NaHgSe (C2/m) by HSE06 (remark: doubtful: it relaxed to a cell whose proportions differ from the given one's by over 8%) => calculated band gap 2.23 eV
Sn3C4Si3 (#44) by r2SCAN => formation energy 0.96 eV per atom
Au3CuNi2Pt6Ir4 (#1), same cell size and shape as Co4Pt6Ni2CuAu3 by PBEsol => density of electronic states g(E) within roughly 0.4 eV on either side of the Fermi level 1.101 states/eV per atom
AuCo3Ca2 (#166) by MACE-MPA-0 (machine-learned potential) => incompressibility 80 GPa
ZnLiCa2Ba2 (#38) by r2SCAN => formation energy -0.06 eV per atom
InAl3As2Bi2 (P3m1) by PET-MAD-S 1.6 (machine-learned potential) => isotropic shear modulus μ (Hill approximation) 25.80 GPa, VRH Young's modulus 66.42 GPa, elastic stiffness constant C11 84.10 GPa, elastic stiffness constant C12 35.36 GPa, elastic stiffness constant C13 30.25 GPa, elastic stiffness constant C33 109.6 GPa
C23H11F5O2S2 (#2), external pressure of 1 GPa by r²SCAN+D3(BJ) (remark: doubtful: the cell isn't fully relaxed) => calculated band gap 1.73 eV
SnLa4Se3 (#139), -2.25% uniaxial deformation along [110] by HSE06 => calculated band gap 0.00 eV
BiTi7 (#139) by r2SCAN => unit-cell parameter a 4.076 Å, c-axis length 17.48 Å, density 6.221 g/cc, average distance from each atom to its closest neighbor 2.868 Å, shortest bond length from Bi to its first coordination sphere 2.882 Å, distance from Bi to its farthest first-shell neighbor 3.088 Å
cubic barium metatitanate (#221) by PBEsol (remark: without LO-TO splitting) => top zone-centre optical mode 467 cm-1; vs measured: BaTiO3 (P4mm): highest zone-centre phonon 515 cm⁻¹ (single crystal, Raman)
InSn3Ni4 (#8) by SevenNet-0 (machine-learned potential) => formation energy -0.22 eV per atom
Ir3Si4 (#166) by PBEsol => formation energy -0.58 eV per atom